| compound | symmetry | system | method | remark | theoretical minimum direct energy gap [eV] | measured |
|---|---|---|---|---|---|---|
| Ag2Au2AsF | Fdd2 | (010) surface, 3.6 Å film | hybrid DFT (HSE06) | - | 2.034 | - |
| CsYbI₃ | Pnma | - | hybrid DFT (HSE06) | 4f levels left out | 5.193 | - |
| LiInS2 | Pna21 | (100) surface, 10.3 Å film | hybrid DFT (HSE06) | - | 2.811 | bulk LiInS2 (Pna21): band gap 3.56 eV (298 K) |
| ordered Mg₀.₅Cd₀.₅S(010) | Cm | 6.1 Å film | DFT (LDA) | - | 2.434 | - |
| ordered In₀.₂Al₀.₈P₀.₈As₀.₂ | R3m | - | HISS | - | 3.238 | - |
| α-V2O5 | Pmmn | (100) surface, 3.5 Å film | DFT-PBEsol | - | 2.546 | bulk V2O5 (Pmmn): smallest direct gap 2.3 eV (powder, diffuse reflectance) |
| BaSrPBr | R3m | (11-20) surface, 9.0 Å film | DFT-PBEsol | - | 1.214 | - |
| ordered ZnS₀.₂₅Se₀.₇₅(010) | Cm | 7.9 Å film | hybrid DFT (HSE06) | - | 3.051 | - |
| CsOsNO3 | Pnma | - | hybrid DFT (HSE06) | - | 4.575 | - |
| AlBAs₂ | P-4m2 | - | r2SCAN+D3(BJ)-ATM | - | 0.818 | - |
| ordered In₀.₄Ga₀.₆P₀.₂As₀.₈ | Imm2 | - | DFT (r2SCAN) | - | 0.616 | - |
| YAuO(100) | P4/nmm | 7.6 Å film | SG4 | - | 0.731 | - |